Calculated properties

tin zirconium molybdenum selenide SnZrMoSe6 (space group P3m1) / HSE06 / D(E) averaged from about 0.2 eV below to about 0.2 eV above E_F: 0.149 states/eV per atom
KB2BiO6 (space group R-3) / r²SCAN / effective mass of electrons: 1.07 m0
intermetallic BaAgGa3 (space group I4mm), +1.12% shear, axes [001] and [100] / AM05 / theoretical band gap: 0.00 eV
intermetallic Ti2Ir (space group Fd-3m) / SevenNet-l3i5 (machine-learned potential) / longitudinal sound velocity v_l (polycrystalline): 4.791 km/s / transverse wave speed c_T in a polycrystalline solid: 1.741 km/s / Debye characteristic temperature from elastic data: 231.3 K
aluminum cobalt fluoride AlCoF6 (space group R-3) / PET-OMat-S (machine-learned potential) / lowest zone-center optical phonon frequency (negative if imaginary): 108.7 cm⁻¹
barium dysprosium bismuth oxide Ba2DyBiO6 (space group Fm-3m), pressurized to 4 GPa / GGA-PBEsol / D(E) averaged from about 0.2 eV below to about 0.2 eV above E_F: 0.350 states/eV per atom / electron spin polarization in an energy window around E_F: -97.08 % / max. atomic spin moment m_s: 4.898 μB
intermetallic VCo (space group Pm-3m) / r²SCAN / V/N: 12.0 A^3/atom
intermetallic MnNi2 (space group Cmcm) / MACE-MPA-0 (machine-learned potential) (remark: not the ground state) / K_0: 141 GPa
MgHfN2 (space group P3m1), -1.5% biaxial strain in the (11-20) plane, other dimensions held / HSE06 (remark: doubtful) / elastic strain energy: 8.106 meV atom⁻¹
silver sodium chloride AgNa2Cl3 (space group P-3m1) / HSE06 / V/N: 22.3 A^3/atom
intermetallic Fe6GaIn (space group P4/mmm) / rMS-RPBEl / V/N: 12.8 A^3/atom
intermetallic Sc2AuAl3 (space group P3m1) / PET-MAD-S 1.6 (machine-learned potential) / elastic constant C44: 63.05 GPa / Hill-averaged Poisson ratio: 0.228 / longitudinal sound velocity v_l (polycrystalline): 5.249 km/s / transverse wave speed c_T in a polycrystalline solid: 3.115 km/s / Debye characteristic temperature from elastic data: 388.3 K
intermetallic Mo8Pd (space group I4/mmm) / optB88-vdW (remark: doubtful: it includes the strain energy of another functional's geometry) / heat of formation: 0.10 eV atom⁻¹
CdZn3Se3Te (space group Ima2) / HSE06 / energy relative to the ordered R3m structure: 2.860 meV atom⁻¹
intermetallic Ni2AgCu5 (space group C2/m), uniaxially strained by +2% along [001] / PET-OMat-S (machine-learned potential) / elastic strain energy: 2.159 meV atom⁻¹ / σ (uniaxial, tension positive): 2.852 GPa
copper manganese aluminum oxide Cu2MnAlO4 (space group P-3m1) / r²SCAN / heat of formation: -1.90 eV atom⁻¹
Ba2HfZrF12 (space group C222), +1.5% biaxial strain in the (100) plane / HSE06 / maximum distance from Zr to its first-shell neighbors: 2.228 Å / (100) out-of-plane strain: -0.636 %
cobalt metagermanate (space group R32), collinear AFM, moments changing sign from one (10-10) plane to the next / HSE06 / max. atomic spin moment m_s: 2.647 μB [lab value: CoGeO3 (C2/c): ordered moment = 2.86 μB (single crystal, for Co, 3 K, single-crystal neutron diffraction)]
intermetallic WAl12 (space group Im-3) / HSE03 / D(E) averaged from about 0.4 eV below to about 0.4 eV above E_F: 0.278 states/eV per atom
VZnGa (space group P63/mmc) / SevenNet-0 (machine-learned potential) (remark: doubtful: it relaxed to a cell whose proportions differ from the given one's by over 8%) / V/N: 14.1 A^3/atom
barium hexafluoronickelate(IV) (space group R-3m), (0001) biaxial strain, ε = +4.5% / DD-r2SCANH / theoretical smallest valence-to-conduction band gap at the same k-point: 6.234 eV
Ga2S2Te (space group I41md), +1% uniaxial strain along [100] / DSH / theoretical band gap: 3.49 eV
L12 FePd3 / LDA / net spin moment: 1.06 μB/atom [lab value: saturation moment per atom = 1.09 μB (experimental moment per formula unit)]
Ag2ZnSiTe4 (space group I-4) / r²SCAN / elastic constant C13: 40.72 GPa / elastic constant C33: 58.92 GPa / elastic constant C44: 24.78 GPa / Hill-averaged Poisson ratio: 0.333 / longitudinal sound velocity v_l (polycrystalline): 3.531 km/s / transverse wave speed c_T in a polycrystalline solid: 1.768 km/s